Calculated properties

PBE+U predicts that tetragonal InCoVF₆ (P4₂nm) has a net magnetization of 0.00 μ_B/atom.

DFT (r2SCAN) predicts that triclinic Na₅Mn₆O₁₂ (P1) has a net magnetization of 0.65 μ_B/atom.

DFT (PBEsol) predicts that tetragonal Re₃Mn₃In₂C₂ (P4mm) (ε_biax = -0.5% in the (110) plane) (remark: not the ground state) has a net magnetization of 0.64 μ_B/atom.

DFT (PBEsol) gives trigonal Fe₃Co₂Ni (P3̄m1) (fixed Fe₃Co₂Pd cell) a net magnetization of 2.11 μ_B/atom.

DFT (LDA) gives SrCoPO2 (P4/mmm) a net magnetization of 0.20 μ_B/atom.

DFT (LDA) predicts that NiCl2 (R-3m) (on the lattice of NiBr2) has a net magnetization of 0.67 μ_B/atom.

DFT (LDA) predicts that monoclinic manganese dibromide (MnBr₂) (C2/m) (under an applied pressure of 3 GPa) has a net magnetization of 0.00 μ_B/atom.

LAK gives hexagonal Fe₂PBi (P6̄m2) (under an applied pressure of 7.5 GPa) a net magnetization of 1.04 μ_B/atom.

DFT (PBEsol) gives NiFe (Fmmm) a net magnetization of 1.57 μ_B/atom. As measured, Fe0.5Ni0.5 (alloy, Fm-3m) has a saturation moment per atom of 1.69 μB (experimental value quoted from Swartzendruber et al.).

DFT (PBEsol) predicts that hexagonal VSeTe (P6̄m2) has a net magnetization of 0.25 μ_B/atom.

DFT (PBE) predicts that cubic chromium(III) nitride (remark: not the ground state) has a net magnetization of 1.16 μ_B/atom.

PBE+U gives orthorhombic K₂MnSi₂O₆ (C222₁) a net magnetization of 0.46 μ_B/atom.

DFT (PBEsol) predicts that rhombohedral Cu₂F₃ (R3̄c) has a net magnetization of 0.20 μ_B/atom.

DFT (PBEsol) gives hexagonal IrCo₃ (P6̄m2) (+2% biaxial strain parallel to (0001), zero out-of-plane strain) a net magnetization of 1.30 μ_B/atom.

DFT (r2SCAN) predicts that triclinic nickel(II) metaphosphate (NiP₂O₆) (P1̄) has a net magnetization of 0.22 μ_B/atom.

DFT (PBE) gives tetragonal Fe₂Co₃Ni₃ (P4mm) a net magnetization of 1.49 μ_B/atom.

DFT (PBEsol) predicts that orthorhombic TiFe₆Si₆ (Cmmm) has a net magnetization of 0.00 μ_B/atom.

DFT (PBE) gives rhombohedral Y₃Co₂Ni₇ (R3̄m) a net magnetization of 0.32 μ_B/atom.

PBE+U gives 6H-perovskite Ba₃Ru₂FeO₉ a net magnetization of 0.53 μ_B/atom.

DFT (PBEsol) predicts that spinel tricobalt tetraoxide (ε_biax = +0.8% in the (111) plane) has a net magnetization of 0.00 μ_B/atom.

LAK gives cubic VNiSi (F4̄3m) a net magnetization of 0.33 μ_B/atom.

DFT (r2SCAN) gives orthorhombic K₈VO₆ (Cmc2₁) a net magnetization of 0.07 μ_B/atom.

DFT (r2SCAN) gives cubic TiPtAl₂ (Fm3̄m) (fixed TiNiAl₂ cell) a net magnetization of 0.56 μ_B/atom.

DFT (r2SCAN) gives rhombohedral CuZnSn₂O₆ (R3) (under an applied pressure of 16 GPa) a net magnetization of 0.10 μ_B/atom.